Simulation summary

chalcopyrite copper indium diselenide by vdW-DF-cx -> volume 24.4 Å³ per atom [expt.: volume 24.26 Å³/atom (diffraction)]
double perovskite Ba2MgWO6 (space group Fm-3m) by r2SCAN -> formation energy -3.01 eV per atom
calcite-type vanadium borate by HSEsol -> lattice constant a 4.580 Å, lattice constant c 14.398 Å [expt.: a = 4.573, c = 14.32 Å (diffraction)]
rock salt lithium bromide by revPBE+D3 (remark: without LO-TO splitting) -> highest zone-center phonon frequency 206 cm⁻¹ [expt.: LiBr (Fm-3m): highest zone-centre phonon 170 cm⁻¹ (film, far-infrared transmission)]
strontium yttrium niobate (space group P21/c) by r2SCAN0 -> formation energy -3.42 eV per atom
Mo4GaS8 (space group F-43m) by optB88-vdW -> spin moment of Mo 0.16 μB
AuIn2 (space group Fm-3m) by PBE -> bulk modulus 54 GPa
chalcopyrite silver aluminium selenide by r2SCAN -> volume 24.6 Å³ per atom [expt.: volume 23.83 Å³/atom (diffraction)]
cubic tricobalt tetroxide by PBEsol+U, on the crystal relaxed again in that, with a U of 3.32 eV on Co -> highest phonon at Γ with LO-TO splitting 699 cm⁻¹
zircon-type yttrium orthovanadate by RPBE -> volume 14.0 Å³ per atom [expt.: volume 13.28 Å³/atom (diffraction)]
D024 TiPd3 (space group P63/mmc) by LAK -> volume 15.7 Å³ per atom [expt.: TiPd3 (Pm-3m): volume 13.94 Å³/atom (diffraction)]
potassium sulphide (space group Fm-3m), on the r2SCAN+rVV10 structure by DD-r2SCANH -> calculated least direct gap 4.97 eV
GdScS3 (space group Pnma) by optB88-vdW -> calculated band gap 1.06 eV [expt.: band gap 2.1 eV (optical band gap)]
hcp technetium (space group P63/mmc) by rVV10 -> volume 14.8 Å³ per atom [expt.: volume 14.30 Å³/atom (diffraction)]
aluminum tribromide (space group P21/c) by PET-MAD (a learned potential that was trained on r2SCAN), at its own relaxed structure and not DFT's -> volume 35.4 Å³ per atom [expt.: volume 34.16 Å³/atom (293 K, diffraction)]
BaV6O11 (space group P63/mmc) by vdW-DF2 -> formation energy -2.77 eV per atom
barium manganese arsenide (space group I4/mmm) by PBE -> calculated least direct gap 0.26 eV
CdCs2Ge3Se8 (space group P212121), on the r2SCAN+rVV10 structure by G0W0 and the Bethe-Salpeter equation, for the lowest exciton, which may be dark or indirect -> calculated optical gap 2.61 eV [expt.: band gap 2.49 eV (orthorhombic)]
CdYb2S4 (space group Fd-3m) by B3LYP -> calculated band gap 1.73 eV [expt.: optical gap 2.5 eV (spinel, approximate, optical absorption)]
rock salt sodium fluoride by r2SCAN+D3 (remark: of the electrons alone, at long wavelengths) -> refractive index 1.35, birefringence 0.000 [expt.: refractive index 1.327 (298 K)]
FeSi-type osmium monosilicide (space group P213) by vdW-DF2 -> formation energy -0.08 eV per atom [expt.: formation enthalpy -65.2 kJ/mol (298 K)]
Mo5Ge3 (space group P63/mcm) by LAK -> formation energy 0.02 eV per atom
rock-salt CaS (space group Fm-3m) by PBE (remark: without LO-TO splitting) -> highest zone-center phonon frequency 215 cm⁻¹ [expt.: highest zone-centre phonon 229 cm⁻¹ (single crystal, infrared reflection)]
layered LiCoO2 (space group R-3m) by RPBE -> lattice constant a 2.875 Å, lattice constant c 14.234 Å [expt.: a = 2.816, c = 14.056 Å (alpha-NaFeO2 type)]